Crystal; Space group; Method; Volume [Å3/atom]; experimental value
F2I2PbRb2; I4/mmm, #139; r2SCAN+rVV10; 31.1; -
C3H7CdCl2NO2; Pna2_1, #33; r2SCAN+rVV10; 10.6; volume 11.19 Å³/atom (293 K, diffraction)
LiO8Ru3; P2_1/c, #14; DFT-r2SCAN; 10.5; -
LaNNi2Sb; Cmcm, #63; DFT-r2SCAN; 16.3; -